First-principles data

DFT-PBEsol gives Al2AsP in P-4m2 a longitudinal wave velocity of the polycrystalline aggregate of 6.663 km/s, a transverse acoustic velocity vT in polycrystalline form of 3.724 km/s and a ΘD (elastic) of 442.8 K.
EAM (force field) gives Au in Fm-3m a longitudinal wave velocity of the polycrystalline aggregate of 3.253 km/s, a transverse acoustic velocity vT in polycrystalline form of 1.196 km/s and a ΘD (elastic) of 157.2 K. When it is measured, the longitudinal speed of sound is 3.2 km/s, the transverse speed of sound is 1.2 km/s (293 K, hard-drawn) and the Debye temperature is 170 K (3-layer polytype, calorimetric, Debye curve fitted where Cm = half of 3R).
DFT-PBEsol gives Mg3PbSe4 in Pm-3m a longitudinal wave velocity of the polycrystalline aggregate of 4.482 km/s, a transverse acoustic velocity vT in polycrystalline form of 2.592 km/s and a ΘD (elastic) of 301.9 K.
DFT-PBEsol gives B2 VRu a longitudinal wave velocity of the polycrystalline aggregate of 6.395 km/s, a transverse acoustic velocity vT in polycrystalline form of 3.032 km/s and a ΘD (elastic) of 430.9 K.
DFT-PBEsol predicts that clausthalite (lead(II) selenide) (at 4 GPa) has a longitudinal wave velocity of the polycrystalline aggregate of 3.604 km/s, a transverse acoustic velocity vT in polycrystalline form of 1.939 km/s and a ΘD (elastic) of 216.0 K. Measurements on PbSe (NaCl type, Fm-3m) at ambient pressure find a longitudinal speed of sound of 3220 m/s and a transverse speed of sound of 1760 m/s. Measurements on PbSe (rock salt, Fm-3m) at ambient pressure find a Debye temperature of 153 K (ceramic, calorimetric, low-temperature heat capacity).
PET-OMAD-S (machine-learned potential) predicts that silicon (Si) (at 6 GPa) has a longitudinal wave velocity of the polycrystalline aggregate of 8.557 km/s, a transverse acoustic velocity vT in polycrystalline form of 4.551 km/s and a ΘD (elastic) of 568.5 K. Experimentally, Si (Fd-3m) at ambient pressure has a longitudinal speed of sound of 8600 m/s, or 8.6 km/s and a transverse speed of sound of 5.34 km/s. Experimentally, Si (cubic, Fd-3m) at ambient pressure has a Debye temperature of 645 K (single crystal).
DFT-PBEsol gives ε-FeSi in P213 a longitudinal wave velocity of the polycrystalline aggregate of 8.253 km/s, a transverse acoustic velocity vT in polycrystalline form of 4.840 km/s and a ΘD (elastic) of 725.1 K. In experiments on it, the Debye temperature is 680 K (single crystal, from elastic constants, from measured low-temperature elastic constants).
DFT-PBEsol gives ZrTiN2 in P4/mmm a longitudinal wave velocity of the polycrystalline aggregate of 8.846 km/s, a transverse acoustic velocity vT in polycrystalline form of 5.163 km/s and a ΘD (elastic) of 773.5 K.
PET-OMAD-S (machine-learned potential) predicts that InB3N4 in P-43m has a longitudinal wave velocity of the polycrystalline aggregate of 9.521 km/s, a transverse acoustic velocity vT in polycrystalline form of 5.446 km/s and a ΘD (elastic) of 901.0 K.
DFT-PBEsol gives beta-tin monotelluride a longitudinal wave velocity of the polycrystalline aggregate of 3.667 km/s, a transverse acoustic velocity vT in polycrystalline form of 2.165 km/s and a ΘD (elastic) of 227.1 K. As measured, SnTe (Fm-3m) has a longitudinal speed of sound of 3005 m/s, a transverse speed of sound of 1750 m/s, or 1.75 km/s (ultrasonic pulse echo) and a Debye temperature of 130 K (calorimetric, thermodynamic Debye temperature).
DFT-PBEsol gives AlBP2 in P-4m2 (-0.75% biaxial strain in the (110) plane) a longitudinal wave velocity of the polycrystalline aggregate of 9.084 km/s, a transverse acoustic velocity vT in polycrystalline form of 5.313 km/s and a ΘD (elastic) of 702.8 K.
DFT-PBEsol predicts that the niobium tungsten silicide NbWSi4 in Cmmm has a longitudinal wave velocity of the polycrystalline aggregate of 7.446 km/s, a transverse acoustic velocity vT in polycrystalline form of 4.642 km/s and a ΘD (elastic) of 633.7 K.